Computed values

YFe2Br in P-3m1 / r2SCAN+rVV10 / V/N: 21.4 Å^3/atom
huntite-type yttrium iron borate in R32 / r2SCAN+U / E_form: -2.50 eV per atom
rhombohedral LuCsO2 in R-3m / r2SCAN+rVV10 / V/N: 17.4 Å^3/atom
cubic Cr4CdCaTe8 in F-43m / r²SCAN / E_form: -0.61 eV per atom
Cu4MnSe4 in P-43m / r²SCAN / theoretical VBM–CBM gap: 0.00 eV
tetragonal rubidium niobate in P4mm / r²SCAN / total magnetic moment per atom: 0.00 μB per atom
BaCdGe in P63/mmc / r²SCAN / shear modulus of elasticity: 28.7 GPa / modulus of elasticity in tension: 70 GPa
BaSr3Fe4O11 in Cmmm / r2SCAN+U / V/N: 12.4 Å^3/atom
orthorhombic TaAl2Zn2N5 in Cmc2_1 / HSE06 / theoretical smallest direct gap: 3.60 eV
triclinic SbSeOF7 in P-1 / r2SCAN+D4 / ρ_calc: 3.35 g cm⁻³ / energy relative to competing phases: 88 meV per atom
InIrS3 in R-3, no spin / r²SCAN / E_form: -0.59 eV per atom
cubic Li7P5 in P-43m / LAK / V/N: 16.1 Å^3/atom
perovskite CrTlO3 / r²SCAN / total magnetic moment per atom: 0.00 μB per atom
Li6Ni5Al8O20 in Cm / r2SCAN+U / ρ_calc: 4.37 g cm⁻³ / energy relative to competing phases: 67 meV per atom
rhombohedral La3BaNaO6 in R-3c / r2SCANh / theoretical VBM–CBM gap: 4.76 eV
monoclinic HfCrLiSe4 in P2/m / r²SCAN / largest atomic magnetic moment: 2.93 Bohr magnetons / volume magnetization μ0M: 0.00 T / energy of the lowest non-ferromagnetic order relative to the ferromagnetic state: -8 meV per magnetic atom
tetragonal Fe5N in I4/m / r²SCAN / largest atomic magnetic moment: 2.67 Bohr magnetons / volume magnetization μ0M: 2.39 T / Fermi-level spin polarization magnitude: 60 % / energy of the lowest non-ferromagnetic order relative to the ferromagnetic state: 82 meV per magnetic atom
monoclinic PtOsNp in Cm / GGA-PBE / largest atomic magnetic moment: 3.68 Bohr magnetons / volume magnetization μ0M: 0.73 T / Fermi-level spin polarization magnitude: 65 % / energy of the lowest non-ferromagnetic order relative to the ferromagnetic state: 17 meV per magnetic atom
NaCo2InS4 in P-3m1 / r2SCAN+rVV10 / largest atomic magnetic moment: 2.26 Bohr magnetons / volume magnetization μ0M: 0.00 T / energy of the lowest non-ferromagnetic order relative to the ferromagnetic state: -123 meV per magnetic atom
BaCO3 in P213 / GGA-PBE / V/N: 16.1 Å^3/atom; vs experimental value: BaCO3 (Pnma): volume = 15.23 Å³/atom (diffraction)
tetragonal Au2BaO2 in I4_1/amd / r²SCAN / E_form: -1.27 eV per atom
orthorhombic VSCl in Pmmn / r2SCAN+rVV10 / ρ_calc: 3.27 g cm⁻³ / cohesive energy of the solid: 4.50 eV per atom
monoclinic HgKClF2 in Pm / r²SCAN / total magnetic moment per atom: 0.00 μB per atom
Mn2GeO6 in P-421m / r²SCAN / theoretical smallest direct gap: 0.95 eV